{"formula": "Nb5Se4", "sg": "I4/m, tetragonal", "xc": "rev-vdW-DF2", "electronic density of states near the Fermi level (within about 0.2 eV) [states/eV per atom]": 0.569}
{"formula": "Zr2Si", "sg": "P4/nmm, tetragonal", "xc": "DFT-r2SCAN", "incompressibility [GPa]": 123}
{"formula": "BaMgYTaO6", "sg": "F-43m", "xc": "optB86b-vdW", "electron effective mass [m₀]": 0.71}
{"formula": "MnCo2Pt8", "sg": "C2/m, monoclinic", "case": "-3% biaxial strain parallel to (100)", "xc": "DFT-PBEsol", "maximum first-shell Mn–neighbour separation r_max [angstrom]": 2.784, "εzz (z normal to the (100) plane) [%]": 3.694}
{"formula": "Ir2Pt", "sg": "P-3m1", "xc": "DFT-PBEsol", "incompressibility [GPa]": 351}
{"formula": "NaHg2GaS4", "sg": "C2, monoclinic", "xc": "evGW0@r2SCAN", "theoretical Eg [eV]": 1.94}
{"formula": "CaNiSn", "sg": "P4/nmm, tetragonal", "xc": "PBEsol+DMFT", "maximum long-time d-shell magnetic moment in the paramagnetic phase [μ_B]": 0.089, "maximum equal-time d-shell moment [μ_B]": 0.947, "quasiparticle mass enhancement": 1.215}
{"formula": "AuCd2InS4", "sg": "I-42m, tetragonal", "xc": "DFT-PBEsol", "theoretical density [g/cm^3]": 5.707, "average nearest-neighbor distance ⟨dNN⟩ [angstrom]": 2.492, "cell length a [angstrom]": 5.798, "length of lattice vector c [angstrom]": 11.51, "mean Au-site bond distance (CN = 4) [angstrom]": 2.482}
{"formula": "Ca3ZrTiRuO9", "sg": "Amm2, orthorhombic", "xc": "DFT-HSE06", "remark": "doubtful: it includes the strain energy of another functional's geometry", "formation energy from the elements [eV/atom]": -2.75}
{"formula": "Rb2MgCdF6", "sg": "Fm-3m, cubic", "xc": "PBEsol+D3", "theoretical Eg [eV]": 4.95}
{"formula": "ordered Ga0.8Al0.2P", "sg": "I-4m2, tetragonal", "xc": "DFT-PBEsol", "remark": "doubtful", "193 nm refractive index": 1.132}
{"formula": "double perovskite NaLa2TaO6", "case": "-1.5% biaxial strain parallel to (001)", "xc": "M06-HF", "theoretical Eg^dir [eV]": 12.85}
{"formula": "Pd2AuTe6", "sg": "P-31m, trigonal", "case": "P-31m-type order, 33% pairs of dissimilar atoms", "xc": "WC", "remark": "doubtful: it includes the strain energy of another functional's geometry", "E_rel (reference: P-31m ordering, 67% unlike pairs) [meV per atom]": 6.050}
{"formula": "URu3B2", "sg": "P6/mmm, hexagonal", "xc": "PBEsol+SOC", "electronic density of states near the Fermi level (within about 0.2 eV) [states/eV per atom]": 0.726, "largest local spin magnetic moment μ_spin [μ_B]": 1.102, "maximum on-site orbital magnetic moment (absolute value) [μ_B]": 0.306}
{"formula": "Sn3S2Te", "sg": "P-3m1, trigonal", "xc": "CHGNet 0.3.0 (machine-learned potential)", "atomic volume [Å³ per atom]": 27.5}
{"formula": "WRu8", "sg": "I4/mmm, tetragonal", "case": "+4.5% [001]/[110] shear strain", "xc": "DFT-HSE06", "electronic density of states near the Fermi level (within about 0.2 eV) [states/eV per atom]": 0.835, "strain energy [meV per atom]": 20.98, "tangential stress [GPa]": 11.04}
{"formula": "SrCaAu2F8", "sg": "I422", "xc": "OFR2", "remark": "doubtful: it includes the strain energy of another functional's geometry", "formation energy from the elements [eV/atom]": -2.35}
{"formula": "Hf3Ni3Ge2Si", "sg": "P-62m, hexagonal", "xc": "BEEF-vdW", "electronic density of states near the Fermi level (within about 0.2 eV) [states/eV per atom]": 0.500}
{"formula": "C9H5N", "sg": "P-1, triclinic", "case": "at a pressure of 0.5 GPa", "measured": "C9H5N (P-1) at ambient pressure: volume = 11.28 Å³/atom (120 K, diffraction)", "xc": "r2SCAN+rVV10", "atomic volume [Å³ per atom]": 10.3}
{"formula": "Co3Pd4Ni", "sg": "Pmm2", "xc": "DFT-r2SCAN", "total magnetic moment per atom [Bohr magnetons per atom]": 1.03}
{"formula": "LiScInAl", "sg": "Pmmm, orthorhombic", "xc": "DFT-PBEsol", "electronic density of states near the Fermi level (within about 0.2 eV) [states/eV per atom]": 0.386, "⟨vF⟩ [10⁵ m/s]": 6.130}
{"formula": "SiBr4", "sg": "I-43m, cubic", "xc": "rev-vdW-DF2", "50th-percentile optical transition energy [eV]": 8.027}
{"formula": "Ba2SO", "sg": "Pnnm, orthorhombic", "xc": "SevenNet-l3i5 (machine-learned potential)", "atomic volume [Å³ per atom]": 28.1}
{"formula": "CrIr7", "sg": "Fm-3m, cubic", "case": "+3% biaxial (111) strain at constant perpendicular cell length", "xc": "DFT-PBEsol", "average nearest-neighbor distance ⟨dNN⟩ [angstrom]": 2.721, "minimum distance from Cr to its nearest neighbors [angstrom]": 2.721, "maximum first-shell Cr–neighbour separation r_max [angstrom]": 2.775}